r2SCAN meta-GGA run on Mg3La3RuPd2 (space group P-62m) finished: crystallographic density Dx = 6.284 g/cc, average nearest-neighbor distance = 2.909 Å, unit-cell edge length a = 7.562 Å, c = 4.288 Å, mean bond length between the Ru site and its 9 nearest neighbours = 2.867 Å
r²SCAN+D3(BJ) run on trigonal TaW2S2Se4 (space group #156) finished: crystallographic density Dx = 8.289 g/cc, average nearest-neighbor distance = 2.508 Å, unit-cell edge length a = 3.308 Å, c = 19.63 Å, mean bond length between the W site and its 6 nearest neighbours = 2.531 Å
r2SCAN meta-GGA run on Fe4C3O (space group R-3m) finished: crystallographic density Dx = 6.806 g/cc, average nearest-neighbor distance = 1.980 Å, unit-cell edge length a = 2.864 Å, c = 28.38 Å, mean bond length between the Fe site and its 6 nearest neighbours = 2.037 Å
r2SCAN meta-GGA run on orthorhombic Zn6Te5O (space group #23) finished: crystallographic density Dx = 6.279 g/cc, average nearest-neighbor distance = 2.423 Å, unit-cell edge length a = 4.262 Å, cell length b = 7.040 Å, c = 18.44 Å, mean bond length between the O site and its 4 nearest neighbours = 2.100 Å
DFT (PBEsol) run on tetragonal InGe2 (space group #139) finished: crystallographic density Dx = 6.863 g/cc, average nearest-neighbor distance = 2.940 Å, unit-cell edge length a = 3.154 Å, c = 12.65 Å, mean bond length between the Ge site and its 12 nearest neighbours = 3.061 Å
r2SCAN meta-GGA run on tetragonal MgCu2WN4 (space group #121) finished: crystallographic density Dx = 6.776 g/cc, average nearest-neighbor distance = 1.932 Å, unit-cell edge length a = 4.635 Å, c = 8.925 Å, mean bond length between the Cu site and its 4 nearest neighbours = 1.998 Å
r2SCAN meta-GGA run on rhombohedral Mg2AgO6Br (space group #146) finished: crystallographic density Dx = 4.888 g/cc, unit-cell edge length a = 5.337 Å, c = 13.73 Å
rVV10 run on Si6H16O4P2 (space group P-1) finished: crystallographic density Dx = 1.415 g/cc, average nearest-neighbor distance = 1.407 Å, unit-cell edge length a = 5.498 Å, cell length b = 6.753 Å, c = 10.49 Å, mean bond length between the Si site and its 2 nearest neighbours = 1.492 Å
r2SCAN meta-GGA run on rhombohedral Zn2Mg3S4Se (space group #160) finished: crystallographic density Dx = 3.106 g/cc, average nearest-neighbor distance = 2.407 Å, unit-cell edge length a = 3.952 Å, c = 48.73 Å, mean bond length between the Zn site and its 4 nearest neighbours = 2.391 Å
r²SCAN+D3(BJ) run on triclinic HfTiV2Se2Te6 (space group #1) finished: crystallographic density Dx = 6.623 g/cc, average nearest-neighbor distance = 2.627 Å, unit-cell edge length a = 7.417 Å, cell length b = 7.425 Å, c = 7.495 Å, mean bond length between the V site and its 6 nearest neighbours = 2.684 Å
r2SCAN meta-GGA run on rhombohedral Zr2PtNiSi2 (space group #160) finished: crystallographic density Dx = 7.730 g/cc, average nearest-neighbor distance = 2.534 Å, unit-cell edge length a = 4.213 Å, c = 20.64 Å, avg. 1NN shell distance (Zr site) = 2.738 Å
HSE06 hybrid DFT run on tetragonal HgAl2Te4 (space group #111) finished: crystallographic density Dx = 5.549 g/cc, average nearest-neighbor distance = 2.673 Å, unit-cell edge length a = 5.986 Å, c = 6.389 Å, mean bond length between the Hg site and its 4 nearest neighbours = 2.825 Å [experiment: a = 6, c = 6.05 Å; HgAl2Te4 (defect chalcopyrite, I-4): density 5.81 g/cm³ (structure assignment marked uncertain)]
r²SCAN+rVV10 run on C12H12Cl12 (space group P-1) finished: crystallographic density Dx = 1.956 g/cc, average nearest-neighbor distance = 1.377 Å, unit-cell edge length a = 7.184 Å, cell length b = 7.536 Å, c = 9.525 Å, avg. 1NN shell distance (Cl site) = 1.788 Å
r2SCAN meta-GGA run on monoclinic ZnV2Se4 (space group #12) finished: crystallographic density Dx = 6.177 g/cc, average nearest-neighbor distance = 2.502 Å, unit-cell edge length a = 13.71 Å, cell length b = 3.451 Å, c = 6.124 Å, conventional unit-cell parameter β = 116.3 °
r2SCAN meta-GGA run on cubic BaMoS3 (space group #221) finished: crystallographic density Dx = 4.964 g/cc, average nearest-neighbor distance = 2.596 Å, unit-cell edge length a = 4.794 Å, mean bond length between the S site and its 2 nearest neighbours = 2.397 Å
r2SCAN meta-GGA run on cubic MgTiNi4 (space group #216) finished: crystallographic density Dx = 6.868 g/cc, average nearest-neighbor distance = 2.491 Å, unit-cell edge length a = 6.671 Å, mean bond length between the Ti site and its 16 nearest neighbours = 2.797 Å
r2SCAN meta-GGA run on IrCoCu2Al6 (space group P-3m1), P-3m1 order with 0% unlike pairs finished: crystallographic density Dx = 6.154 g/cc, average nearest-neighbor distance = 2.440 Å, unit-cell edge length a = 4.097 Å, c = 20.05 Å
DFT (PBEsol) run on monoclinic MgZn3TeSe3 (space group #8) finished: crystallographic density Dx = 4.905 g/cc, average nearest-neighbor distance = 2.486 Å, unit-cell edge length a = 15.22 Å, cell length b = 4.123 Å, c = 7.109 Å, conventional unit-cell parameter β = 117.4 °
r2SCAN meta-GGA run on orthorhombic In3AlSb4 (space group #38) finished: crystallographic density Dx = 5.290 g/cc, average nearest-neighbor distance = 2.757 Å, unit-cell edge length a = 4.570 Å, cell length b = 9.137 Å, c = 12.91 Å, mean bond length between the In site and its 4 nearest neighbours = 2.824 Å
r2SCAN meta-GGA run on orthorhombic Sr2InBi5 (space group #65) finished: crystallographic density Dx = 8.742 g/cc, average nearest-neighbor distance = 3.490 Å, unit-cell edge length a = 9.732 Å, cell length b = 10.27 Å, c = 5.075 Å, shortest distance between bismuth and a neighbouring atom = 3.437 Å
DFT (PBEsol) run on tetragonal TaMnPd2 (space group #139) (remark: not the ground state) finished: crystallographic density Dx = 12.87 g/cc, average nearest-neighbor distance = 2.702 Å, unit-cell edge length a = 3.822 Å, c = 7.930 Å, mean bond length between the Pd site and its 12 nearest neighbours = 2.737 Å
r²SCAN+rVV10 run on rhombohedral VBSe (space group #166) finished: crystallographic density Dx = 5.868 g/cc, average nearest-neighbor distance = 2.174 Å, unit-cell edge length a = 3.094 Å, c = 28.82 Å, mean bond length between the V site and its 9 nearest neighbours = 2.348 Å
r2SCAN meta-GGA run on Hf3In2 (space group R-3m) finished: crystallographic density Dx = 11.77 g/cc, average nearest-neighbor distance = 2.962 Å, unit-cell edge length a = 4.944 Å, c = 15.30 Å, avg. 1NN shell distance (Hf site) = 3.198 Å
DFT (PBEsol) run on alpha-ZrSi (space group Pnma) finished: crystallographic density Dx = 5.731 g/cc, average nearest-neighbor distance = 2.588 Å, unit-cell edge length a = 6.942 Å, cell length b = 3.775 Å, c = 5.276 Å, mean bond length between the Zr site and its 7 nearest neighbours = 2.768 Å [experiment: density 5.69 g/cm³ (B27, calculated from X-ray cell), a = 6.968, b = 3.778, c = 5.291 Å (diffraction, on the paper's own axes)]
DFT (PBEsol) run on half-Heusler ErNiBi (space group #216) finished: crystallographic density Dx = 11.09 g/cc, average nearest-neighbor distance = 2.766 Å, unit-cell edge length a = 6.387 Å, mean bond length between the Er site and its 4 nearest neighbours = 2.766 Å [experiment: a = 6.386 Å (polycrystal, powder X-ray diffraction)]
r2SCAN meta-GGA run on tetragonal TiNi2Al5 (space group #139) finished: crystallographic density Dx = 4.567 g/cc, average nearest-neighbor distance = 2.495 Å, unit-cell edge length a = 3.915 Å, c = 14.24 Å, mean bond length between the Ti site and its 12 nearest neighbours = 2.811 Å
r²SCAN+D3(BJ) run on triclinic C2H4FNS (space group #2) finished: crystallographic density Dx = 1.578 g/cc, average nearest-neighbor distance = 1.192 Å, cell length b = 5.821 Å, avg. 1NN shell distance (S site) = 1.668 Å
r2SCAN meta-GGA run on monoclinic SrBa2YTe4 (space group #10) finished: crystallographic density Dx = 5.287 g/cc, average nearest-neighbor distance = 3.267 Å, unit-cell edge length a = 8.190 Å, cell length b = 4.704 Å, c = 8.292 Å, conventional unit-cell parameter β = 109.0 °
r2SCAN meta-GGA run on tetragonal Cr3Pd4 (space group #139) finished: crystallographic density Dx = 10.31 g/cc, average nearest-neighbor distance = 2.604 Å, unit-cell edge length a = 2.639 Å, c = 26.90 Å, mean bond length between the Pd site and its 12 nearest neighbours = 2.706 Å
r2SCAN meta-GGA run on rhombohedral Cs3In3As2 (space group #166) finished: crystallographic density Dx = 5.255 g/cc, average nearest-neighbor distance = 3.238 Å, unit-cell edge length a = 6.138 Å, c = 25.95 Å, mean bond length between the As site and its 3 nearest neighbours = 2.966 Å
r2SCAN meta-GGA run on orthorhombic Nb4Ga3Al (space group #25) finished: crystallographic density Dx = 7.626 g/cc, average nearest-neighbor distance = 2.546 Å, unit-cell edge length a = 3.518 Å, cell length b = 3.773 Å, c = 9.970 Å, mean bond length between the Nb site and its 7 nearest neighbours = 2.754 Å
r2SCAN meta-GGA run on tetragonal V3Pd2Pt (space group #123) finished: crystallographic density Dx = 11.15 g/cc, average nearest-neighbor distance = 2.673 Å, unit-cell edge length a = 2.673 Å, c = 11.69 Å, mean bond length between the Pd site and its 12 nearest neighbours = 2.702 Å